Computed values

cubic KNbO3 / revPBE+D3 / elastic constant C33: 396 GPa / elastic constant C44: 93.9 GPa / elastic constant C66: 93.9 GPa [measured: C44 90 GPa (cubic, high-temperature cubic phase)]
spinel ZnFe2O4 / RPBE (remark: without LO-TO splitting) / top optical phonon: 578 cm⁻¹ [measured: highest zone-centre phonon 647 cm⁻¹ (spinel, 300 K, Raman spectroscopy)]
GaV4S8 in F-43m / GGA-PBEsol / net moment: 0.04 μB per atom [measured: saturation moment per atom 0.062 μB]
MnSO4 in Cmcm / vdW-DF3-opt2 / spin moment of Mn: 4.10 μB [measured: ordered moment 4.8 μB (orthorhombic, for Mn, 4.2 K)]
wulfenite (PbMoO4) in I4_1/a / PBE+U / bulk modulus: 65 GPa [measured: bulk modulus 64 GPa (scheelite type, 298 K, K' fixed at 4)]
hexagonal CdSe / revPBE / bulk modulus: 40 GPa [measured: bulk modulus 53 GPa]
rock-salt BaO / SCAN / bulk modulus: 77 GPa [measured: bulk modulus 68.5 GPa]
Pr2Te4O11 in C2/c / DFT-LDA / volume: 14.6 Å³ per atom [measured: volume 15.30 Å³/atom (diffraction)]
K2Si2O5 in Cc / r2SCAN+D4 / volume: 15.1 Å³ per atom [measured: volume 15.15 Å³/atom (150 K, diffraction)]
CsGdZnTe3 in Cmcm / GGA-PBEsol / energy of formation: -1.09 eV per atom
β-AgI in P6_3mc / PBE0 / isotropic shear modulus: 5.67 GPa / isotropic Young's modulus: 15.9 GPa / isotropic Poisson's ratio: 0.398 / elastic constant C11: 33.6 GPa / elastic constant C12: 23.0 GPa / elastic constant C13: 20.5 GPa [measured: shear modulus 4.4 GPa (β), Young's modulus 12 GPa (β), Poisson's ratio 0.413 (wurtzite, 298 K, Hill average of measured single-crystal constants, ultrasonic pulse), C11 29.3 GPa (β, single crystal, 298 K, constant electric field), C12 21.3 GPa (β, single crystal, 298 K, constant electric field), C13 19.6 GPa (β, single crystal, 298 K, constant electric field)]
hercynite (FeAl2O4) / DFT-LDA (remark: in its own antiferromagnetic order) / net moment: 0.00 μB per atom